Calculated properties

monoclinic Zr2Ti3N5(0 0 1) surface (C2/m), 14.6 Å film by PET-MAD-S 1.6 (machine-learned potential) => γ_surf 2.01 J m-2
CuPt-ordered InGaAs2(11-20) surface (R3m), 4.2 Å film by PBE+D3 => valence band maximum below the vacuum level 5.22 eV
MnNi3, (111)-cut slab, about 8 Å thick by GGA-PBE => density of electronic states g(E) within roughly 0.2 eV on either side of the Fermi level 1.129 states/eV per atom, spin polarisation in the vicinity of the Fermi level -16.86 %, maximum site-projected spin moment 3.556 μB
alpha-tantalum hemicarbide, under -1.5% of biaxial strain in the (0001) plane by GGA-PBEsol => lattice parameter a 3.051 Å, c-axis lattice parameter 4.967 Å [measured: unstrained Ta2C (P-3m1): a = 3.106, c = 4.946 Å (293 K, diffraction)]
γ-molybdenum monocarbide (P-6m2) by LDA => density of electronic states g(E) within roughly 0.4 eV on either side of the Fermi level 0.226 states/eV per atom
tetragonal AuTlSe2(1 0 0) surface (I-4m2), 5.5 Å film by LDA (remark: doubtful: the cells may differ in a second way, such as a distortion that only some of them made, so their differences needn't come from the stated change) => work function φ 5.13 eV
trigonal GaAlN2(11-20) surface (P3m1), 7.9 Å film by HSE06@PBE => E_vac − E_CBM 3.28 eV
BiSi2NbO8 (I-4m2), P substituting for O (2-fold site), 1 in 24 by GGA-PBEsol => c-axis lattice parameter 6.035 Å, mean nearest-neighbor distance dNN of the dopant site 2.139 Å, volumetric strain based on volume per atom 3.712 %
tetragonal LaAuSb2 (P4/nmm) by PET-OMat-S (machine-learned potential) => V/N 26.5 Å^3/atom [measured: volume 25.66 Å³/atom (diffraction)]
trigonal WMoS2Te2 (P3m1) by PBE+D3(BJ) => lattice parameter a 3.314 Å, c-axis lattice parameter 12.77 Å
orthorhombic In3PAsSb (Imm2) by r²SCAN (remark: doubtful: it includes the strain energy of another functional's geometry) => formation energy from the elements -0.30 eV atom⁻¹
monoclinic ScCu3In2O6 (C2/m) by PBE+U (remark: doubtful) => hole effective mass (harmonic mean over directions) 2.388 m_e
monoclinic Ga4AlSb5 (Cm), Ge-on-Sb substitution (site 3 of 5), 1 in 15 by PET-MAD-S 1.6 (machine-learned potential) => substitutional energy 0.52 eV
orthorhombic TiMoSi4 (F222) by LDA => density of electronic states g(E) within roughly 0.2 eV on either side of the Fermi level 0.339 states/eV per atom
NaAu2 (Fd-3m), neutral Na-on-Au antisite, 24-atom cell, Na-rich by PET-MAD-S 1.6 (machine-learned potential) => formation energy -0.23 eV
rhombohedral MgCdSnGeO6 (R3) by GGA-PBEsol => polycrystalline transverse sound velocity 3.687 km/s, θD^el 551.0 K